According to PBE, B$_{4}$SbP$_{3}$ in P$\bar{4}$3m ((110) in-plane biaxial strain of +1%) has a volume of 13.5 Å³ per atom.
At the SevenNet-l3i5 (machine-learned potential) level, CdSnSi$_{2}$O$_{6}$ in C2/c ((001) in-plane biaxial strain of -1.2%) shows a volume of 13.1 Å³ per atom.
According to PBEsol, tetragonal tungsten(VI) oxide in P4/nmm ((001) in-plane biaxial strain of -0.75%) has a volume of 13.8 Å³ per atom. In the lab, unstrained WO3 (P4/nmm) shows a volume of 13.83 Å³/atom (diffraction).
At the MEAM (force field) level, CSi$_{3}$ in R3m ((0001) in-plane biaxial strain of +1.2%) shows a volume of 15.6 Å³ per atom.
At the PBE level, ScGa2AlO6 in Cm (+0.75% biaxial strain in the (100) plane) shows a volume of 10.9 Å³ per atom.
At the r²SCAN level, Cs2I6LiSb in Fm-3m (pressure: 6 GPa) shows a volume of 34.7 Å³ per atom.
At the vdW-DF-cx level, MnAu$_{2}$ in I4/mmm ((001) in-plane biaxial strain of +1.6%) shows a volume of 16.4 Å³ per atom.
According to revPBE, Sr$_{2}$CoMnO$_{5}$ in P4/mmm (under uniaxial strain of -1.2% in the [001] direction) has a volume of 12.9 Å³ per atom.